First-principles data

Q: What does PET-OMat-S+D3(BJ) (machine-learned potential) give for AlGeTe in R-3m?
A: The shear modulus (VRH average) is 19.20 GPa, the E_Hill is 47.62 GPa, the elastic modulus C11 is 85.69 GPa, the elastic modulus C12 is 21.85 GPa, the elastic modulus C13 is 9.53 GPa and the elastic modulus C33 is 42.10 GPa.

Task: estimate the GGA-PBEsol result for RuAl2 in Fddd.
Answer: shear modulus (VRH average) 110.1 GPa, E_Hill 274.4 GPa, Voigt-Reuss-Hill Poisson ratio ν_VRH 0.246, longitudinal sound velocity vl (polycrystalline) 7.226 km/s, polycrystalline shear wave velocity 4.194 km/s and θD^el 579.0 K
In experiments on it, the Debye temperature is 520 K (orthorhombic TiSi2 type, ceramic, from elastic constants, ultrasonic pulse echo).

Task: estimate the GFN1-xTB (tight binding) result for Al8As7Sb in P-4m2.
Answer: shear modulus (VRH average) 26.17 GPa, E_Hill 69.57 GPa, elastic modulus C11 110.1 GPa, elastic modulus C12 37.44 GPa, elastic modulus C13 57.07 GPa and elastic modulus C33 88.11 GPa

Q: What does PET-OMAD-S (machine-learned potential) give for Sn2Si5Ge in Pm?
A: The shear modulus (VRH average) is 35.12 GPa, the E_Hill is 89.63 GPa, the highest Gamma-point phonon wavenumber of the calculated cell is 442.9 cm-1, the excess enthalpy over a mechanical mixture of R3m SnGe3 and R3m SnSi3 is 7.314 meV atom⁻¹, the Voigt-Reuss-Hill Poisson ratio ν_VRH is 0.276 and the empirical Vickers hardness estimate is 5.303 GPa.